According to r2SCAN+rVV10, MnNiCl2I2 [Cm] (+2.4% uniaxial strain parallel to [001]) has a largest on-site spin moment of 4.479 Bohr magnetons.
At the PBEsol+SOC level, NaCl-type lanthanum phosphide (+3% biaxial strain parallel to (001), zero out-of-plane strain) (remark: doubtful) shows a density of states N(E) averaged over approximately EF ± 0.2 eV of 0.096 states/eV per atom.
At the r2SCAN meta-GGA level, wurtzite indium phosphide [P63mc] shows a C33 of 135.7 GPa, a C44 of 28.60 GPa, a Poisson's ratio νH in the Hill approximation of 0.283, an estimated Vickers hardness (empirical correlation) of 5.202 GPa, a polycrystalline P-wave velocity of 4.920 km/s and an isotropic aggregate VS of 2.706 km/s. Experimentally, InP (F-43m) has a Poisson's ratio of 0.36, a microindentation hardness of 4.1 GPa and a longitudinal speed of sound of 4.99 km/s. Experimentally, InP (zincblende, F-43m) has a transverse speed of sound of 3.1 km/s (300 K).
According to rSCAN, gamma-TiFeH2 [Cmmm] (remark: doubtful) has a density of states N(E) averaged over approximately EF ± 0.2 eV of 0.622 states/eV per atom.
According to DFT (PBEsol), LaNi2B2C (lanthanum nickel borocarbide) [I4/mmm] has a density of states N(E) averaged over approximately EF ± 0.2 eV of 0.387 states/eV per atom.
At the PET-OMat-S (machine-learned potential) level, Mo3RuPd2Si3 [P3m1] shows a Voigt–Reuss–Hill shear modulus of 27.36 GPa, an isotropic Young's modulus in the Voigt–Reuss–Hill (VRH) scheme of 77.88 GPa, a C11 of 215.3 GPa, a C12 of 171.0 GPa, a C13 of 131.6 GPa and a C33 of 224.7 GPa.
At the DFT (PBEsol) level, ordered Mg0.5Cd0.5Al0.5Ga1.5O4 [R3m] shows a ΔHf of -2.16 eV per atom.
At the MEAM (force field) level, MnFe2Co2 [Fmmm] (-3% (001) biaxial strain) shows a strain energy of 24.69 meV per atom and an average of the two in-plane principal stresses (tension taken as positive) of -12.09 GPa.
According to DFT (PBEsol), CoZnO3 [R-3] (+0.5% uniaxial strain parallel to [0001]) has a calculated band gap of 0.00 eV.
At the DFT (PBEsol) level, Ba2ZrPbO6 [Fm-3m] (-3% biaxial strain parallel to (001), zero out-of-plane strain) (remark: doubtful) shows a directional harmonic mean hole mass ⟨1/mh*⟩⁻¹ of 1.221 m₀.
At the DFT (PBE) level, KLaTi2O6 [Pmm2] (at the lattice parameters of KLaZr2O6) shows a calculated lowest direct band-gap energy E_dir of 2.422 eV.
At the HSE06@PBE level, AgLiTaNbO6 [R3] (at the lattice parameters of NaLiTaNbO6) shows a calculated lowest direct band-gap energy E_dir of 3.990 eV.
At the DFT (PBEsol) level, LaSbIn2O6 [P-3m1] (pressure: 1.5 GPa) shows a ΔV/V0 of -1.035 %.
At the DFT (PBEsol) level, SnCSi14 [P-42m] shows a Voigt–Reuss–Hill shear modulus of 57.18 GPa, an isotropic Young's modulus in the Voigt–Reuss–Hill (VRH) scheme of 143.3 GPa, a C11 of 157.4 GPa, a C12 of 67.91 GPa, a C13 of 66.87 GPa and a C33 of 151.8 GPa.
According to PBE+D3(BJ), WSeTe [P-6m2] (+1.5% biaxial strain in the (0001) plane) (remark: doubtful) has an average electronic part of the relative permittivity of 15.53 and an isotropically averaged refractive index n(λ → ∞) of 3.941.
At the DFT (PBE) level, ordered PbHf0.5Zr0.5O3 [R3m] shows an electron effective mass of 0.36 m₀.
At the PET-MAD-S 1.6 (machine-learned potential) level, Na2PdAgF6 [Fm-3m] shows an atomic volume of 15.3 Å^3/atom.
According to DFT (PBEsol), α-magnesium orthosilicate (pressure: 6 GPa) has a calculated band gap of 4.98 eV. As measured, Mg2SiO4 (forsterite, Pnma) at ambient pressure has a band gap of 8.4 eV (single crystal).
At the PET-MAD-S 1.6 (machine-learned potential) level, YAl3B2N6 [P3m1] (remark: without LO-TO splitting) shows a highest-frequency Γ mode without LO–TO splitting of 1094 cm-1.
According to DFT-LDA, double perovskite Ca2TiSiO6 (remark: doubtful) has a directional harmonic mean hole mass ⟨1/mh*⟩⁻¹ of 1.037 m₀.
At the DFT (PBEsol) level, NiAu [P-6m2] shows a ΔHf of 0.21 eV per atom.
According to DFT (PBE), CoAu2Cu3 [P2/m] (+1% (001) biaxial strain) has a longest Cu bond length in the first coordination shell of 2.753 Å and an ε⊥ (normal to the (001) plane) of -0.778 %.
According to PBE+U, Eu2Ru5Ga9 [I4/mmm] has a unit-cell edge length a of 6.246 Å and a c-axis lattice parameter of 13.70 Å.
According to PBE0, rhombohedral aluminum carbide [R-3m] has a calculated lowest direct band-gap energy E_dir of 3.642 eV.
According to DFT (PBE), ordered Rb0.5Li0.5TaO3 [Pmm2] (-1% uniaxial strain parallel to [100]) (remark: doubtful) has a directional harmonic mean hole mass ⟨1/mh*⟩⁻¹ of 1.728 m₀.
According to r2SCAN+D3(BJ), AuCl (gold(I) chloride) [I4/mmm] has a density of 9.120 g cm⁻³, a mean nearest-neighbour (NN) spacing of 2.637 Å, a unit-cell edge length a of 3.715 Å, a c-axis lattice parameter of 12.26 Å and an Au-site bond length averaged over the 2 nearest neighbours of 2.637 Å. In experiments on AuCl (I41/amd), the density is 7.57 g/cm³.
According to DFT (PBE), ordered Sc0.5Al0.5N [P4/mmm] (pressure: 3 GPa) has a unit-cell edge length a of 3.049 Å, a c-axis lattice parameter of 4.331 Å, a density of 4.122 g cm⁻³, a mean nearest-neighbour (NN) spacing of 2.156 Å, a minimum first-shell coordination distance d_min of Sc of 2.156 Å and a longest Sc bond length in the first coordination shell of 2.166 Å.
At the DFT (PBE) level, fluorite-type cobalt disilicide [Fm-3m] (+0.8% (001) biaxial strain) shows a calculated band gap of 0.00 eV.
According to B3LYP, ScNbO4 [P-4m2] has a calculated band gap of 3.65 eV. Experimentally, ScNbO4 (monoclinic wolframite-type, P2/c) has a band gap of 4.8 eV (powder, UV-vis diffuse reflectance).
At the DFT (PBEsol) level, L11 CoPt [R-3m] shows a density of states N(E) averaged over approximately EF ± 0.2 eV of 1.051 states/eV per atom, an average vF of 3.956 10⁵ m/s, a spin polarization near the Fermi level of -64.55 % and a largest on-site spin moment of 1.860 Bohr magnetons. When CoPt (CuAuI type, P4/mmm) is measured, the ordered moment is 1.6 μB (for Co, atomically ordered).
At the PET-OMat-S (machine-learned potential) level, PbSi5 [C2/m] (+2% (010) biaxial strain) shows an atomic volume of 24.0 Å^3/atom.
According to r2SCAN meta-GGA, Hf4Ni7Ge6 [Im-3m] (-0.8% uniaxial strain parallel to [001]) has a density of states N(E) averaged over approximately EF ± 0.4 eV of 0.721 states/eV per atom, a strain energy of 0.466 meV per atom and a tension-positive uniaxial stress of -1.306 GPa.